[r2SCAN meta-GGA] Hf2MnCoIr2Al2 [P-4m2]: shear modulus = 77.5 GPa, Young's modulus = 203 GPa, Poisson ratio = 0.31, density = 12.3 g/cm³, hydrostatic bulk modulus = 175 GPa, universal anisotropy index = 1.1
[r2SCAN meta-GGA] ZrNiAl [P-62m]: shear modulus = 77.8 GPa, Young's modulus = 199 GPa, Poisson ratio = 0.28, density = 6.18 g/cm³, hydrostatic bulk modulus = 148 GPa, universal anisotropy index = 0.82
[r2SCAN+U] BaCo2(PO4)2 [P-3]: shear modulus = 20.9 GPa, Young's modulus = 57.6 GPa, Poisson ratio = 0.38, density = 3.69 g/cm³, hydrostatic bulk modulus = 78.0 GPa, universal anisotropy index = 0.70
[r2SCAN meta-GGA] Cr3Rh [Pm-3n]: shear modulus = 82.0 GPa, Young's modulus = 200 GPa, Poisson ratio = 0.22, density = 8.04 g/cm³, hydrostatic bulk modulus = 120 GPa, universal anisotropy index = 0.34
[r2SCAN+U] LiMo3O4(PO4)3 [P-1]: shear modulus = 32.7 GPa, Young's modulus = 82.5 GPa, Poisson ratio = 0.26, density = 3.62 g/cm³, hydrostatic bulk modulus = 53.2 GPa, universal anisotropy index = 2.1
[r2SCAN+U] piemontite (Ca2MnAl2Si3O12(OH)): shear modulus = 60.4 GPa, Young's modulus = 157 GPa, Poisson ratio = 0.30, density = 3.48 g/cm³, hydrostatic bulk modulus = 127 GPa, universal anisotropy index = 0.68; vs experiment: density 3.4 g/cm³ (piemontite)
[r2SCAN+rVV10] Y6PdBr10 [P-1]: shear modulus = 14.3 GPa, Young's modulus = 35.3 GPa, Poisson ratio = 0.24, density = 4.57 g/cm³, hydrostatic bulk modulus = 21.6 GPa, universal anisotropy index = 1.1
[r2SCAN meta-GGA] ZrCuSiAs-type CaFeAsF: shear modulus = 42.0 GPa, Young's modulus = 105 GPa, Poisson ratio = 0.26, density = 4.79 g/cm³, hydrostatic bulk modulus = 71.2 GPa, universal anisotropy index = 0.19; vs experiment: density 4.89 g/cm³ (ZrCuSiAs type, single crystal, X-ray density); CaFeAsF (Cmme): bulk modulus 89.4 GPa (powder, 40 K, synchrotron XRD in helium)